{"compound": "InB2As3", "space_group": "P-6m2", "method": "PBE+D3(BJ)", "density [g/cm³]": 5.477, "mean distance to the nearest neighbour [Å]": 2.170, "lattice constant a [Å]": 3.411, "lattice constant c [Å]": 21.74, "mean distance from the As site to its 3 nearest neighbours [Å]": 2.242}
{"compound": "HgZrN2", "space_group": "R-3m", "method": "DFT (PBE)", "density [g/cm³]": 9.627, "mean distance to the nearest neighbour [Å]": 2.325, "lattice constant a [Å]": 3.384, "lattice constant c [Å]": 16.69, "mean distance from the Hg site to its 6 nearest neighbours [Å]": 2.581}
{"compound": "Ba2ZrSnO6", "space_group": "P4/mmm", "system": "P4/mmm-ordered, unlike-pair fraction 33%", "method": "DFT (PBEsol)", "density [g/cm³]": 6.726, "mean distance to the nearest neighbour [Å]": 2.238}
{"compound": "InYAl2N4", "space_group": "Cm", "method": "DFT (PBEsol)", "density [g/cm³]": 4.853, "mean distance to the nearest neighbour [Å]": 1.962, "lattice constant a [Å]": 12.48, "lattice constant b [Å]": 3.366, "lattice constant c [Å]": 5.749, "β of the conventional cell [°]": 117.3}
{"compound": "HfOs2", "space_group": "P63/mmc", "measured": "a = 5.184, c = 8.468 Å (C14)", "method": "DFT (r2SCAN)", "density [g/cm³]": 18.77, "mean distance to the nearest neighbour [Å]": 2.691, "lattice constant a [Å]": 5.173, "lattice constant c [Å]": 8.533, "mean distance from the Hf site to its 16 nearest neighbours [Å]": 3.073}
{"compound": "CuZnAlP2", "space_group": "Pmmm", "method": "DFT (PBE)", "density [g/cm³]": 3.982, "mean distance to the nearest neighbour [Å]": 2.449, "lattice constant a [Å]": 3.562, "lattice constant b [Å]": 3.807, "lattice constant c [Å]": 6.700, "mean distance from the P site to its 6 nearest neighbours [Å]": 2.468}
{"compound": "BSb", "space_group": "Fmm2", "method": "rev-vdW-DF2", "density [g/cm³]": 4.741, "mean distance to the nearest neighbour [Å]": 2.150, "lattice constant a [Å]": 3.746, "lattice constant c [Å]": 6.447, "mean distance from the Sb site to its 3 nearest neighbours [Å]": 2.156}
{"compound": "PbZn3Se2Te2", "space_group": "Pm", "method": "DFT (PBE)", "density [g/cm³]": 5.787, "mean distance to the nearest neighbour [Å]": 2.599, "lattice constant a [Å]": 7.275, "lattice constant b [Å]": 4.303, "lattice constant c [Å]": 14.99, "β of the conventional cell [°]": 93.25}
{"compound": "Mg2CuO3", "space_group": "Immm", "method": "DFT (PBEsol)", "density [g/cm³]": 4.447, "mean distance to the nearest neighbour [Å]": 1.907, "lattice constant a [Å]": 2.911, "lattice constant b [Å]": 3.655, "lattice constant c [Å]": 11.24, "mean distance from the Mg site to its 7 nearest neighbours [Å]": 2.269}
{"compound": "PtCdIn8", "space_group": "C222", "method": "DFT (PBEsol)", "density [g/cm³]": 8.287, "mean distance to the nearest neighbour [Å]": 2.776, "lattice constant a [Å]": 6.718, "lattice constant b [Å]": 11.36, "lattice constant c [Å]": 6.440, "mean distance from the Pt site to its 8 nearest neighbours [Å]": 2.761}
{"compound": "CaCuP", "space_group": "P63/mmc", "measured": "a = 4.055 Å (X-ray diffraction)", "method": "DFT (PBEsol)", "density [g/cm³]": 4.183, "mean distance to the nearest neighbour [Å]": 2.535, "lattice constant a [Å]": 3.978, "lattice constant c [Å]": 7.796, "mean distance from the Ca site to its 12 nearest neighbours [Å]": 3.012}
{"compound": "TiFe6Ge6", "space_group": "P6/mmm", "measured": "a = 5.012, c = 7.991 Å (300 K, powder neutron diffraction)", "method": "DFT (PBE)", "density [g/cm³]": 7.744, "mean distance to the nearest neighbour [Å]": 2.513, "lattice constant a [Å]": 5.017, "lattice constant c [Å]": 8.054, "mean distance from the Ti site to its 20 nearest neighbours [Å]": 3.066}
{"compound": "ordered Sc0.5Al0.5BN2", "space_group": "P3m1", "method": "rev-vdW-DF2", "density [g/cm³]": 3.580, "mean distance to the nearest neighbour [Å]": 1.725, "lattice constant a [Å]": 2.843, "lattice constant c [Å]": 9.915, "mean distance from the Sc site to its 3 nearest neighbours [Å]": 1.971}
{"compound": "In2O3", "space_group": "Pnma", "measured": "In2O3 (bixbyite, Ia-3): density 7.17 g/cm³ (theoretical (X-ray) density)", "method": "DFT (PBE)", "density [g/cm³]": 7.233, "mean distance to the nearest neighbour [Å]": 2.139, "lattice constant a [Å]": 5.862, "lattice constant b [Å]": 3.247, "lattice constant c [Å]": 13.39, "shortest distance from In to another atom [Å]": 2.115}
{"compound": "Sn3N4", "space_group": "I-43d", "measured": "Sn3N4 (γ, spinel, Fd-3m): density 7.42 g/cm³", "method": "DFT (PBEsol)", "density [g/cm³]": 6.684, "mean distance to the nearest neighbour [Å]": 2.058, "lattice constant a [Å]": 7.426, "mean distance from the Sn site to its 4 nearest neighbours [Å]": 2.058}
{"compound": "L12 PdCu3", "space_group": "Pm-3m", "measured": "a = 3.65 Å (L1_2)", "method": "DFT (PBEsol)", "density [g/cm³]": 10.12, "mean distance to the nearest neighbour [Å]": 2.583, "lattice constant a [Å]": 3.653, "mean distance from the Pd site to its 12 nearest neighbours [Å]": 2.583}
{"compound": "MgLi5P", "space_group": "P4/mmm", "method": "DFT (PBEsol)", "density [g/cm³]": 1.171, "mean distance to the nearest neighbour [Å]": 2.625, "lattice constant a [Å]": 4.252, "lattice constant c [Å]": 7.055, "mean distance from the Li site to its first shell of neighbours [Å]": 2.833}
{"compound": "RuFeSi4", "space_group": "R-3m", "method": "DFT (PBEsol)", "density [g/cm³]": 5.454, "mean distance to the nearest neighbour [Å]": 2.317, "lattice constant a [Å]": 3.691, "lattice constant c [Å]": 20.84, "mean distance from the Fe site to its 8 nearest neighbours [Å]": 2.305}
{"compound": "rock-salt AgCl", "space_group": "Fm-3m", "system": "under uniaxial strain of +1.6% in the [001] direction", "measured": "unstrained AgCl (halite type, Fm-3m): density 5.55 g/cm³ (X-ray density)", "method": "DFT (PBE)", "density [g/cm³]": 5.385, "mean distance to the nearest neighbour [Å]": 2.786, "shortest distance from Ag to its first shell of neighbours [Å]": 2.786, "longest distance from Ag to its first shell of neighbours [Å]": 2.848, "mean transverse strain [%]": -0.614}
{"compound": "Mn6IrNi", "space_group": "P4/mmm", "method": "DFT (PBEsol)", "density [g/cm³]": 11.13, "mean distance to the nearest neighbour [Å]": 2.446, "lattice constant a [Å]": 3.529, "lattice constant c [Å]": 6.954, "mean distance from the Ir site to its 12 nearest neighbours [Å]": 2.516}
{"compound": "alpha-PbO", "measured": "density 9.13 g/cm³ (α), a = 3.96 Å (litharge (red, α, B10 type))", "method": "PBE+D3(BJ)", "density [g/cm³]": 9.163, "mean distance to the nearest neighbour [Å]": 2.342, "lattice constant a [Å]": 4.037, "lattice constant c [Å]": 4.965, "mean distance from the Pb site to its 4 nearest neighbours [Å]": 2.342}
{"compound": "CuPt-ordered GaAlAs2", "space_group": "R3m", "method": "DFT (PBEsol)", "density [g/cm³]": 4.398, "mean distance to the nearest neighbour [Å]": 2.462, "lattice constant a [Å]": 4.010, "lattice constant c [Å]": 20.06, "mean distance from the As site to its 4 nearest neighbours [Å]": 2.466}
{"compound": "PbSrTi2O6", "space_group": "Fm-3m", "system": "under uniaxial strain of -1% in the [001] direction", "method": "DFT (r2SCAN)", "density [g/cm³]": 6.702, "mean distance to the nearest neighbour [Å]": 2.118, "shortest distance from Sr to its first shell of neighbours [Å]": 2.767, "longest distance from Sr to its first shell of neighbours [Å]": 2.784, "mean transverse strain [%]": 0.267}
{"compound": "In", "space_group": "P63/mmc", "measured": "In (tetragonal, I4/mmm): density 7.29 g/cm³ (calculated from X-ray cell)", "method": "DFT (PBE)", "density [g/cm³]": 6.929, "mean distance to the nearest neighbour [Å]": 3.387, "lattice constant a [Å]": 3.391, "lattice constant c [Å]": 11.05, "mean distance from the In site to its 12 nearest neighbours [Å]": 3.389}
{"compound": "Al2B2N3Sb", "space_group": "P3m1", "method": "DFT (PBEsol)", "density [g/cm³]": 4.483, "mean distance to the nearest neighbour [Å]": 1.737, "lattice constant a [Å]": 3.119, "lattice constant c [Å]": 10.52, "mean distance from the Sb site to its 3 nearest neighbours [Å]": 2.202}
{"compound": "NaAgO", "space_group": "F-43m", "system": "-2% biaxial strain in the (001) plane", "method": "DFT (PBEsol)", "density [g/cm³]": 5.761, "mean distance to the nearest neighbour [Å]": 2.396, "shortest distance from Na to its first shell of neighbours [Å]": 2.396, "longest distance from Na to its first shell of neighbours [Å]": 2.396, "strain normal to the (001) plane [%]": 1.192}
{"compound": "Sn2S3Se", "space_group": "Cm", "method": "PBE+D3(BJ)", "density [g/cm³]": 4.918, "mean distance to the nearest neighbour [Å]": 2.603}
{"compound": "Hf2Mo3N5", "space_group": "R-3m", "method": "DFT (PBEsol)", "density [g/cm³]": 11.35, "mean distance to the nearest neighbour [Å]": 2.178, "lattice constant a [Å]": 3.188, "lattice constant c [Å]": 35.64, "mean distance from the Mo site to its 6 nearest neighbours [Å]": 2.161}
{"compound": "Cd3SeTe2", "space_group": "P3m1", "system": "P3m1-ordered, unlike-pair fraction 17%", "method": "DFT (PBEsol)", "density [g/cm³]": 5.834, "mean distance to the nearest neighbour [Å]": 2.723, "lattice constant a [Å]": 4.481, "lattice constant c [Å]": 21.98}
{"compound": "Li2H", "space_group": "P-3m1", "method": "DFT-LDA", "density [g/cm³]": 0.768, "mean distance to the nearest neighbour [Å]": 1.965, "lattice constant a [Å]": 2.768, "mean distance from the Li site to its 3 nearest neighbours [Å]": 1.965}
{"compound": "Ti3Nb3Ga2", "space_group": "Pmm2", "method": "DFT (PBEsol)", "density [g/cm³]": 7.184, "mean distance to the nearest neighbour [Å]": 2.583, "lattice constant a [Å]": 5.045, "lattice constant b [Å]": 5.111, "lattice constant c [Å]": 5.036, "mean distance from the Ti site to its 14 nearest neighbours [Å]": 2.941}
{"compound": "AuPS4", "space_group": "I-4", "method": "DFT (PBE)", "density [g/cm³]": 4.111, "mean distance to the nearest neighbour [Å]": 2.127, "lattice constant a [Å]": 6.566, "lattice constant c [Å]": 6.674, "mean distance from the Au site to its 4 nearest neighbours [Å]": 2.415}